r²SCAN run on lanthanum monoselenide in #225, in the LaS lattice finished: bulk modulus B = 116 GPa; vs measured: unstrained LaSe (Fm-3m): bulk modulus 74 GPa (powder, synchrotron X-ray diffraction in a diamond anvil cell)
GGA-PBEsol run on Ca3GeN in #221 finished: cell volume per atom = 21.5 Å^3/atom; vs measured: volume 21.53 Å³/atom (diffraction)
SCAN run on calcite calcium carbonate in #167 finished: calculated VBM–CBM gap = 5.71 eV
GGA-PBEsol run on lithium antimonide in #225, -1.6% (001) biaxial strain finished: lowest Γ-point phonon frequency excluding acoustic modes (imaginary reported as negative) = 168.8 cm⁻¹
GGA-PBE run on Mg3CdTe4 in Cm finished: electron effective mass m* = 0.15 m_e
optB88-vdW run on 3C-silicon carbide in #216, uniaxial [110] strain of -2.4%, laterally clamped finished: electron effective mass m* = 0.29 m_e; vs measured: unstrained SiC (zincblende, F-43m): electron mass 0.31 m_e
GGA-PBE run on zincblende gallium arsenide, +1.5% uniaxial strain parallel to [001] finished: E_strain = 1.269 meV/atom, uniaxial normal stress (compression negative) = 1.147 GPa, harmonic mean of the directional hole effective masses = 0.051 m_e; vs measured: unstrained GaAs (zincblende, F-43m): hole mass 0.45 m_e
PBEsol+SOC run on TlH3 in Pm-3m finished: density of states within about 0.4 eV of the Fermi energy = 0.137 states/eV per atom
GGA-PBEsol run on ordered Sc0.75Ga0.25N in #139 finished: bulk modulus B = 211 GPa
GW (G₀W₀@PBEsol) run on zincblende aluminum phosphide in #216, 1.5 GPa finished: calculated VBM–CBM gap = 2.25 eV; vs measured: AlP (F-43m) at ambient pressure: band gap 2.45 eV (300 K, indirect)
GGA-PBEsol run on InGa2AlAs4 in #115, in the InGa2AlP4 lattice (remark: doubtful) finished: electron effective mass m* = 0.31 m_e
MACE-MPA-0 (machine-learned potential) run on ordered Mg0.5Zn0.5Se in #166 (remark: without LO-TO splitting) finished: highest optical phonon frequency at Γ = 247 cm⁻¹